- monoclinic GST (Ge2Sb2Te5) (Cm): LDA volume 30 Å³/atom
- rutile MgF2 (P42/mnm), -3% uniaxial strain along [100]: SevenNet-0 (machine-learned potential) volume 11 Å³/atom [expt.: unstrained MgF2 (P42/mnm): volume 10.73 Å³/atom (diffraction)]
- rhombohedral AsGaSe2Te (R3m): PBE+D3(BJ) volume 23 Å³/atom
- rhombohedral InGaO3 (R3c), under biaxial strain of -0.8% in the (11-20) plane: GGA-PBEsol volume 11 Å³/atom [expt.: unstrained InGaO3 (P63/mmc): volume 11.42 Å³/atom (diffraction)]
- CoP (Pnma): PET-OMat-S (machine-learned potential) volume 11 Å³/atom [expt.: volume 11.66 Å³/atom (diffraction)]
- orthorhombic TlSbSTe (Pmm2): rVV10 volume 30 Å³/atom
- trigonal TaNbSi2C4 (P3m1), P3m1 ordering, 40% unlike pairs: GGA-PBEsol volume 12 Å³/atom
- FeAlF5 (Immm), +0.75% uniaxial strain along [010]: vdW-DF2 volume 13 Å³/atom [expt.: unstrained FeAlF5 (Immm): volume 11.71 Å³/atom (diffraction)]
- tetragonal TiFeCoPt (P4mm): PET-OMat-S (machine-learned potential) volume 14 Å³/atom
- monoclinic HfTaNb2N4 (P2/m), at a pressure of 2.5 GPa: PET-OMAD-S (machine-learned potential) volume 11 Å³/atom
- rhombohedral ScZnInO4 (R3m), under biaxial strain of +2% in the (0001) plane: LDA volume 13 Å³/atom
- rutile TaO2 (P42/mnm): GGA-PBE volume 12 Å³/atom [expt.: TaO2 (I41/a): volume 11.31 Å³/atom (diffraction)]
- InAl2Sb2As (P3m1): GGA-PBEsol volume 29 Å³/atom
- rhombohedral BiRuLa2O6 (R3), at a pressure of 10 GPa: vdW-DF-C09 volume 13 Å³/atom
- L10 PdPt (P4/mmm): PET-OMat-S (machine-learned potential) volume 15 Å³/atom
- AgBGe (P63/mmc): GGA-PBEsol volume 15 Å³/atom
- orthorhombic aluminum thiophosphate (AlPS4) (I222): LDA (remark: doubtful: it relaxed to a cell whose proportions differ from the given one's by over 8%) volume 22 Å³/atom [expt.: AlPS4 (P222): volume 23.99 Å³/atom (diffraction)]
- monoclinic LaLuTa2O8 (P2): GGA-PBEsol volume 13 Å³/atom
- orthorhombic MoAg (Cmmm), -2.4% [100] uniaxial strain: GGA-PBE volume 17 Å³/atom
- orthorhombic RuNiGe2 (Pmn2_1): GGA-PBEsol volume 14 Å³/atom
- YSc2In3N6 (Imm2): r²SCAN volume 13 Å³/atom
- rhombohedral RuFe3Sn4 (R3): PET-OMat-S (machine-learned potential) volume 17 Å³/atom
- CuAu-type NaBi, at a pressure of 1 GPa: revPBE volume 29 Å³/atom
- Sn2SeTe (Pmn21): r2SCAN+rVV10 volume 30 Å³/atom